Crystal; Space group; Case; Functional; Remark; Result; measured
monoclinic TaFe2As3; #11; -; r2SCAN+rVV10; -; total magnetic moment per atom 0.00 Bohr magnetons per atom; -
tetragonal BiCu4O4; #139; -; r2SCAN+rVV10; -; atomic volume 11.9 Å^3/atom; -
orthorhombic CuIn2GeO6; #57; -; DFT-r2SCAN; -; formation enthalpy -1.61 eV/atom; -
triclinic Cu3SnO5; #1; -; r2SCAN+rVV10; -; formation enthalpy -1.09 eV/atom; -
orthorhombic Na2PdTe2; #36; -; r2SCAN+rVV10; -; atomic volume 26.8 Å^3/atom; -
orthorhombic La2MnN4; #62; -; DFT-r2SCAN; -; "density 6.43 g/cm^3; signed distance to the hull of all other phases (positive above) -32 meV/atom; cohesive energy (E_coh) 5.48 eV/atom; electronic DOS g(E_F) 0.28 per eV per atom"; -
orthorhombic ScIn5Al6O18; #26; -; DFT-HSE06; -; formation enthalpy -2.51 eV/atom; -
monoclinic InSbSe3; #11; -; r2SCAN+rVV10; -; theoretical direct gap E_g^dir 0.29 eV; InSbSe3 (Pnma): band gap 0.92 eV (optical measurement)
orthorhombic K2BC3N3; #43; -; DFT-r2SCAN; -; incompressibility 24 GPa; -
tetragonal Co2Ti3N3; #139; -; DFT-r2SCAN; -; formation enthalpy -1.39 eV/atom; -
hexagonal Co15Ni2Pd; #189; -; DFT-r2SCAN; -; "density 9.38 g/cm^3; signed distance to the hull of all other phases (positive above) 45 meV/atom; cohesive energy (E_coh) 4.65 eV/atom; electronic DOS g(E_F) 0.83 per eV per atom"; -
orthorhombic AuGeNbO5; #29; -; DFT-r2SCAN; -; "density 8.03 g/cm^3; signed distance to the hull of all other phases (positive above) 87 meV/atom; cohesive energy (E_coh) 5.37 eV/atom"; -
monoclinic Y8Si; #14; -; DFT-r2SCAN; -; atomic volume 31.6 Å^3/atom; -
cubic RaAt2; #225; -; DFT-r2SCAN; -; incompressibility 18 GPa; -
Zn4MnFe3O8; P1; -; r2SCAN+U; the magnetic order is undecided; total magnetic moment per atom 0.00 Bohr magnetons per atom; -
LiSr4CuNi2N4; Cmmm; double counting: fixed, bands: pbesol, kelvin: 600; PBEsol+DMFT at 600 K with no U on the anions and a fixed double counting, paramagnetic; -; "DMFT gap in the paramagnetic phase 0.0 eV; largest long-time local moment (z component, paramagnetic DMFT) 0.68 Bohr magnetons; largest single-axis instantaneous local moment from dynamical mean-field theory 1.08 Bohr magnetons"; -
monoclinic TlRuO4; #14; -; DFT-r2SCAN; -; atomic volume 12.2 Å^3/atom; -
GeMoSe5; P-1; -; r2SCAN+rVV10; -; atomic volume 26.3 Å^3/atom; -
tetragonal CaCoN; #131; -; DFT-r2SCAN; -; total magnetic moment per atom 0.00 Bohr magnetons per atom; -
tetragonal GeO2; #141; -; DFT-r2SCAN; -; formation enthalpy -1.74 eV/atom; GeO2 (hexagonal, P3121): formation enthalpy -551 kJ/mol, or -1.904 eV/atom (298 K)
tetragonal CuGa2PS2; #119; light: 638, lifetime: 1, gap: HSE06, bands: semilocal; a photovoltaic cell's simulation (drift-diffusion, with HSE06's gap and AMSET on r2SCAN's bands); -; "power conversion efficiency under 638 nm laser illumination 46.8 %; open-circuit voltage under 638 nm laser illumination 1.15 V; J_sc/P_in (638 nm laser) 498 mA/W; fill factor (FF) under a 638 nm laser 82 %"; -
monoclinic AlSi6; #15; -; DFT-r2SCAN; -; formation enthalpy 0.04 eV/atom; -
Mn2Pd4As; P-4m2; -; DFT-r2SCAN; -; energy of the lowest non-altermagnetic order relative to the lowest altermagnetic order -30.4 meV per magnetic atom; -
orthorhombic KBa2Nb2MoO9; #63; -; DFT-HSE06; -; theoretical direct gap E_g^dir 1.29 eV; -
trigonal Y10TiB16O3; #164; -; DFT-PBEsol; -; formation enthalpy -1.14 eV/atom; -
trigonal Ba5CAs2; #147; -; DFT-r2SCAN; -; theoretical E_g 0.00 eV; -
trigonal Hf2PNS; #156; -; r2SCAN+rVV10; -; "density 8.65 g/cm^3; signed distance to the hull of all other phases (positive above) 52 meV/atom; cohesive energy (E_coh) 6.66 eV/atom; electronic DOS g(E_F) 0.15 per eV per atom"; -
Zr4MnSi; P4/mcc; -; DFT-r2SCAN; -; incompressibility 105 GPa; -
Y3TiO6; Pm; -; r2SCAN+U; -; atomic volume 12.9 Å^3/atom; -
cubic TiMnFe4; #216; -; DFT-r2SCAN; -; "shear modulus G 86 GPa; modulus of elasticity 218 GPa"; -
Sr2RuIO6; P-1; -; DFT-r2SCAN; -; formation enthalpy -1.84 eV/atom; -
orthorhombic ordered Zr0.5Ti0.5O2; #29; -; DFT-r2SCAN; -; theoretical E_g 3.43 eV; Zr0.5Ti0.5O2 (alloy, Pbcn): band gap 3.65 eV (diffuse reflectance at room temperature)